rock-salt AgBr (space group Fm-3m) by PBEsol => volume 23 Å³ per atom; vs expt.: volume 24.04 Å³/atom (diffraction)
Zn₂SiGeP₂Sb₂ (space group P1), superlattice period 1 + 1 by PBEsol => hole mass (harmonic mean over directions) 0.154 m_e
NbMoS₄ (space group R3m), superlattice period 1 + 1 by rev-vdW-DF2 => density of states within about 0.4 eV of the Fermi level 0.381 states/eV per atom
PdPtSi (space group P4/nmm), 1 + 1 superlattice by r2SCAN => elastic Debye temperature 315.1 K
Ti8CoIr (space group P4/m), 1 + 1 superlattice by LDA (remark: doubtful: it includes the strain energy of another functional's geometry) => formation energy -0.3 eV per atom
Zr₃Sn (space group P6₃/mmc) by WC => calculated band gap 0.0 eV; vs expt.: Zr3Sn (A15, Pm-3n): band gap 0 eV (a metal, no gap)
La2Lu2Si2O (space group I4/mmm) by LDA (remark: doubtful: it includes the strain energy of another functional's geometry) => formation energy -1.4 eV per atom
Ru2BC (space group P-6m2), 1 + 1 superlattice by MACE-MPA-0 (machine-learned potential) => volume 10 Å³ per atom
CuO (space group P4₂/mmc) by MN15-L => calculated band gap 0.0 eV
FeCoNiPt (space group Pmm2), superlattice period 1 + 1 by PET-OMat-S (machine-learned potential) => volume 12 Å³ per atom
YZnAsO (space group P4/nmm) by TASK => median energy of the optical transitions 5.285 eV
La2S3 (space group P21/m) by HLE17 => median energy of the optical transitions 5.208 eV
CsAuS2 (space group P4/mbm) by MACE-MPA-0 (machine-learned potential) => formation energy -0.6 eV per atom
Cd₄CoCu₃ (space group P4/mmm) by r2SCAN (remark: doubtful) => elastic constant C44 67.18 GPa, highest zone-centre vibration of the computed cell 193.4 cm⁻¹, orbital moment of the most magnetic element 0.087 μB, Poisson's ratio (Hill average) 0.350, longitudinal speed of sound in a polycrystal 3.957 km/s, transverse speed of sound in a polycrystal 1.902 km/s
NaTbSe2 (space group R-3m) by HSE06 => largest spin moment on one atom 5.906 μB
IrGe (space group P63/mmc) by revTPSS => reflectance at 589 nm 65.20 %, refractive index at 589 nm 2.061, extinction coefficient at 589 nm 3.785, refractive index at 193 nm 2.270, extinction coefficient at 193 nm 2.752
VMnCr (space group Cmme), superlattice period 2 + 2 by r2SCAN => volume 12 Å³ per atom
InAlNSb (space group P-4m2) by PBEsol => density of states within about 0.4 eV of the Fermi level 0.281 states/eV per atom
ReMoB₂ (space group I4̄m2), superlattice period 1 + 1 by HSE06 => calculated band gap 0.0 eV
wurtzite-derived Mg₂PN₃ by HSE06 => density 3.145 g/cm³, mean distance to the nearest neighbour 1.774 Å, lattice constant a 9.701 Å, lattice constant b 5.641 Å, lattice constant c 4.692 Å, mean distance from Mg to its 4 nearest neighbours 2.098 Å; vs expt.: a = 9.705 Å (powder X-ray diffraction, on the paper's own axes)
Cr₃Sn (space group P6₃/mmc) by PET-OMat-S (machine-learned potential) => shear modulus (Hill average) 58.79 GPa, Young's modulus (Hill average) 155.8 GPa, elastic constant C11 218.5 GPa, elastic constant C12 125.2 GPa, elastic constant C13 93.02 GPa, elastic constant C33 274.8 GPa
Mn₂Ga₂Se₅, two-dimensional crystal, bilayer, parallel stacking, Se above subsurface Se by BEEF-vdW (remark: doubtful) => spin polarisation near the Fermi level 14.60 %
CsNaZn₂As₂ (space group P4mm) by HSE06 => volume 27 Å³ per atom
La₂SeSF₂ (space group P4mm), superlattice period 1 + 1 by HSE06 => formation energy -3.3 eV per atom
HfZrRh₂Pd₂Ag₂ (space group Pmmm), superlattice period 1 + 1 by SCAN => density of states within about 0.4 eV of the Fermi level 0.265 states/eV per atom
MnCrS4 (space group P-6m2), 1 + 1 superlattice by LDA => density of states within about 0.4 eV of the Fermi level 0.362 states/eV per atom, spin polarisation near the Fermi level 58.93 %, largest spin moment on one atom 1.092 μB
Al2Si2SbP (space group Pc), 2 + 2 superlattice by r2SCAN => hole mass (harmonic mean over directions) 0.319 m_e
L12 Pd₃Pb by r2SCAN => density of states within about 0.4 eV of the Fermi level 0.460 states/eV per atom
Ba₃PtPd₄Au₄ (space group C2/m), superlattice period 1 + 1 by MS1 => density of states within about 0.4 eV of the Fermi level 0.329 states/eV per atom
GeS₂ (space group I4̄2d) by optB88-vdW (remark: doubtful: it relaxed to a cell whose proportions differ from the given one's by over 8%) => volume 24 Å³ per atom; vs expt.: volume 22.88 Å³/atom (diffraction)
BaAg₂SbAs (space group P4/mmm), superlattice period 2 + 2 by r2SCAN => density 7.102 g/cm³, mean distance to the nearest neighbour 2.889 Å, lattice constant a 4.651 Å, lattice constant c 11.88 Å, mean distance from Sb to its 5 nearest neighbours 2.894 Å, mean distance from As to its 5 nearest neighbours 2.715 Å
Sc₂Se₃, two-dimensional crystal by r2SCAN => calculated smallest direct gap 2.308 eV